Simulation summary

compound & symmetry & system & functional & remark & calculated band-gap energy [eV] & measured \\
\hline
TiMo$_{2}$Co & #44 & ↑↑ spin arrangement & OFR2 & - & 0.00 & - \\
ZrMo$_{2}$O$_{8}$ & #164 & [11$\bar{2}$0] axis strained uniaxially by +2% & HSE06 & doubtful: the cells may differ in a second way, such as a distortion that only some of them made, so their differences needn't come from the stated change & 4.27 & - \\
MnCoFe$_{2}$Ni$_{2}$ & #10 & in the unit cell of MnCoPt$_{2}$Ni$_{2}$ & PBEsol+SOC & - & 0.00 & - \\
C$_{2}$H$_{6}$Se$_{6}$ & #14 & P = 4 GPa & rVV10 & - & 0.00 & - \\
MgC$_{2}$ & #136 & - & GW (G0W0 from r²SCAN) & - & 4.62 & - \\
ReSTe & #216 & +3% strain along the [110] axis, no transverse cell relaxation & HSE06 & - & 0.31 & - \\
NiCuIn$_{2}$ & #187 & - & HISS & - & 0.00 & - \\
CsNbS2 & P-6m2 & - & MS2 & - & 0.33 & - \\
SrIrRu & #74 & - & PBEsol & - & 0.00 & - \\
Pt$_{5}$Zn & #123 & - & vdW-DF-cx & - & 0.00 & - \\
CaCd$_{2}$P$_{2}$ & #164 & - & HSE06@PBE & - & 1.66 & band gap 1.58 eV (powder, photoluminescence) \\
Pt7Ag & Fm-3m & - & HSE06 & - & 0.00 & - \\
Fe$_{13}$Ga$_{3}$ & #38 & - & r2SCAN & - & 0.00 & - \\
CO$_{2}$ & #136 & - & DD-RSH-CAM & - & 12.20 & - \\
SrCa5Pt3Li3 & Cm & at 0.5 GPa & PBEsol & - & 0.00 & - \\
Nb$_{2}$CuAl$_{3}$ & #166 & - & r2SCAN & - & 0.00 & - \\
Mg$_{3}$Cd$_{3}$Se$_{4}$Te$_{2}$ & #156 & - & PBEsol & - & 0.53 & - \\
Ag$_{2}$Se & #63 & - & B1WC & - & 1.48 & Ag2Se (P212121): band gap 0.2 eV (polycrystal) \\
Sn2Cd3SeTe4 & Cm & - & GW (G0W0 from r²SCAN) & - & 1.28 & - \\
Ti$_{6}$GaN & #148 & - & HSEsol & - & 0.00 & - \\
Ba$_{2}$CaMgCd$_{2}$N$_{2}$As$_{2}$ & #8 & - & r2SCAN & - & 0.34 & - \\
NbWAl$_{2}$Rh$_{2}$ & #44 & - & HSE06 & - & 0.00 & - \\
Zr2Ni12Si7 & P-3 & - & rMS-RPBEl & - & 0.00 & - \\
Nb2CoAl4 & Cm & - & HSE06 & - & 0.00 & - \\